When a tetragonal Hf<sub>5</sub>TaGe<sub>4</sub>(310) slab (P4/m, tetragonal) is calculated with r2SCAN, the surface energy is 2.1 J/m².

We ran r2SCAN on trigonal Nb<sub>2</sub>Ru (P-3m1, trigonal) and found that its calculated band gap is 0.0 eV.

We ran RPBE on a tetragonal Mg<sub>8</sub>Zr(110) slab (I4/mmm, tetragonal) (remark: on (110), next to Mg) and found that its energy of H2's fragments side by side in RPBE is 0.06 eV.

We ran r2SCAN+rVV10 on hexagonal Pr<sub>5</sub>AgSn<sub>3</sub> (P6<sub>3</sub>/mcm, hexagonal) and found that its formation energy is -0.8 eV per atom.

We ran r2SCAN on rhombohedral AlTa<sub>11</sub>N<sub>12</sub> (R32, rhombohedral) and found that its volume is 11 Å³ per atom.

When rhombohedral GdBiO<sub>3</sub> (R-3, rhombohedral) is calculated with r2SCAN, the magnetic moment is 0.0 μB per atom.

We ran r2SCAN+rVV10 on a tetragonal Cd<sub>3</sub>Te<sub>2</sub>Se(001) slab (I-4m2, tetragonal) (remark: may be polar) and found that its surface energy is 1.3 J/m².

We ran DD-RSH-CAM, as a correction to r2SCAN on a cubic ordered Mg<sub>0.75</sub>Zn<sub>0.25</sub>S(110) slab (P-43m, cubic) (remark: from the mean of two faces 0.3 eV apart) and found that its ionisation energy by DD-RSH-CAM is 7.76 eV and its electron affinity by DD-RSH-CAM is 2.65 eV.

When the (0001) surface of BaHf(BO3)2 (R-3c) is calculated with r2SCAN+rVV10 (remark: may be polar), the surface energy is 1.9 J/m².

We ran r2SCAN on a monoclinic InSbO<sub>4</sub>(11-1) slab (P2/c, monoclinic) and found that its ionization energy is 7.5 eV.

We ran r2SCAN on Pt2Si3 (P63/mmc) and found that its formation energy is -0.5 eV per atom.

We ran r2SCAN on a rhombohedral Ti<sub>5</sub>Al<sub>2</sub>C<sub>3</sub>(01-15) slab (R-3m, rhombohedral) and found that its surface energy is 2.2 J/m².

When tetragonal Hf<sub>4</sub>CN (I4<sub>1</sub>md, tetragonal) is calculated with r2SCAN, the density is 12.97 g/cm³, the energy above competing phases is 36 meV/atom, the cohesive energy is 7.41 eV/atom and the states at Fermi level is 0.42 per eV per atom.

When Zr2N2S (P63/mmc) is calculated with HSE06, the calculated band gap is 1.4 eV. Measurements on Zr2N2S (P63/mmc) find an optical gap of 2.9 eV (film, nanostructure, 99 nm, ellipsometry).

When m-Li<sub>2</sub>ZrO<sub>3</sub> is calculated with HSE06, the calculated least direct gap is 5.52 eV. Experimentally, Li2ZrO3 (C2/c) has a smallest direct gap of 5.5 eV (powder, UV-vis diffuse reflectance).

When orthorhombic Mn<sub>2</sub>Fe<sub>3</sub>Al<sub>3</sub> (Immm, orthorhombic) is calculated with r2SCAN, the surface energy of the lowest termination of the easiest face is 1.76 J/m².

When orthorhombic Y<sub>5</sub>Bi<sub>3</sub> (Pnma, orthorhombic) is calculated with r2SCAN, the density is 7.50 g/cm³, the energy above competing phases is -8 meV/atom, the cohesive energy is 4.30 eV/atom and the states at Fermi level is 0.43 per eV per atom.

We ran HSE06 on cubic Sn<sub>6</sub>GeO<sub>8</sub> (F-43m, cubic) and found that its calculated least direct gap is 2.50 eV and its calculated band gap with spin-orbit coupling is 2.14 eV.

When a hexagonal Fe<sub>3</sub>GaGe<sub>2</sub>(10-10) slab (P6/mmm, hexagonal) is calculated with r2SCAN, the work function is 4.5 eV.

We ran HSE06 on trigonal SnTe<sub>5</sub> (P-3m1, trigonal) and found that its calculated band gap is 0.0 eV.

When a rhombohedral Ca<sub>3</sub>CoScO<sub>6</sub>(01-11) slab (R-3c, rhombohedral) (no spin) is calculated with r2SCAN (remark: may be polar), the surface energy is 1.7 J/m².

We ran PBEsol on orthorhombic FeB<sub>2</sub> (Pnma, orthorhombic) and found that its calculated least direct gap is 0.63 eV.

We ran r2SCAN+rVV10 on triclinic ordered Ga<sub>1.75</sub>Al<sub>0.25</sub>O<sub>3</sub> (P-1, triclinic) and found that its elongation of the equilibrium shape is 1.19, its flatness of the equilibrium shape is 1.359, its share of the equilibrium shape on its main form of face is 40 %, its mean surface energy of the equilibrium shape is 1.18 J/m², its formation energy of a 5 nm particle is -2.187 eV per atom and its sphericity of the equilibrium shape is 0.82.

When PtTe2 (P-3m1) is calculated with r2SCAN, the bulk modulus is 40 GPa.